Computed values

| Compound | Symmetry | System | Theory | Remark | Result | lab value |
|---|---|---|---|---|---|---|
| orthorhombic Rh5Pb3 | Cmmm | - | PET-OMat-S (machine-learned potential) | without LO-TO splitting | top optical phonon 187 cm⁻¹ | - |
| rhombohedral Sc2NiZn3 | R-3m | - | PET-OMat-S (machine-learned potential) | - | energy of formation -0.4 eV per atom | - |
| orthorhombic InZrF5 | Imm2 | - | PBEsol | - | static permittivity 13 | - |
| rock-salt ZnS | Fm-3m | - | LDA | - | volume 15 Å³ per atom | ZnS (16-layer polytype, P63mc): volume = 19.78 Å³/atom (diffraction) |
| rhombohedral In3GaAlSb5 | R3m | +4.5% shear strain between [0001] and [1-100] | HSE06 | - | calculated band gap 0.3 eV | - |
| cubic Sr2GaNbO6 | Fm-3m | - | PBEsol | - | energy of formation -2.8 eV per atom | - |
| rhombohedral AlNiF6 | R-3 | on the lattice of CrNiF6 | LAK | - | largest spin moment on one atom 2.257 μB | - |
| orthorhombic Cu2GeSeTe2 | Cmc21 | - | PET-OMat-S (machine-learned potential) | - | volume 26 Å³ per atom | - |
| tetragonal CaGa2SiP4 | I-42m | - | r²SCAN | - | volume 22 Å³ per atom | - |
| rhombohedral MgCdO2 | R3m | - | RPA@r²SCAN | - | energy of formation -2.0 eV per atom | - |
| monoclinic VP2 | C2/m | +1.6% uniaxial strain along [001] | HSE06 | - | volume 13 Å³ per atom | - |
| orthorhombic B5PAs2Sb2 | Imm2 | - | PBEsol | doubtful: the gap is so narrow that the bands may be inverted | mean electron mass 0.34 electron masses | - |